First-principles data

compound; symmetry; system; functional; computed band gap Eg [eV]; experiment
H₂NaO₉P₃; P1̄, #2; in the unit cell of NaH₂As₃O₉; HSE06@PBE; 7.03; -
monoclinic Ga₂S₃; -; -; hybrid DFT (HSE06); 3.02; band gap = 2.8 eV
MgScPtSi; P63mc; -1.5% uniaxial strain along [1-100]; DFT (r2SCAN); 0.00; -
CuGaNiTi; P4mm, #99; -; PW91; 0.00; -
HfO₄Pb₂; I4/mmm, #139; pressure: 4 GPa; GLLB-SC; 3.67; -
In3AlN4; Pm; +2% uniaxial strain along [100], other dimensions held; PBE0@PBE; 1.83; -
Cu₂HfMgTe₄; I4̄, #82; -; DFT (PBE); 1.01; -
CaMgAsBr; Pmm2; at 1 GPa; r²SCANh; 1.99; -
CHfN₂Nb₂; P3m1, #156; biaxially strained by -2% in the (112̄0) plane; DFT (r2SCAN); 0.00; -
Al₂O₆SrZr; R32, #155; in the unit cell of BaAl₂ZrO₆; DFT (PBEsol); 3.30; -
ordered PdGe₀.₅Si₀.₅; Pmn2₁, #31; -; rSCAN; 0.00; -
ordered Mg₀.₂₅Zn₀.₇₅O; Cm, #8; biaxially strained by +2.4% in the (100) plane; HSE06@PBE; 3.07; Mg0.25Zn0.75O (alloy, wurtzite, P63mc): band gap = 3.8 eV (film, 300 K, optical absorption)
AgAs₂CuMn₂; Pm, #6; uniaxial strain ∥ [100]: +1.5%; DFT-LDA; 0.00; -
ordered InP₀.₇₅As₀.₂₅; Cm, #8; -; SCAN; 0.44; -
ordered Sc₀.₅Al₀.₅N; P4/mmm, #123; uniaxial strain ∥ [100]: -2%; RPBE; 0.69; -
Cu₂MnSn; Cmcm, #63; biaxially strained by -0.75% in the (100) plane; DFT-LDA; 0.00; -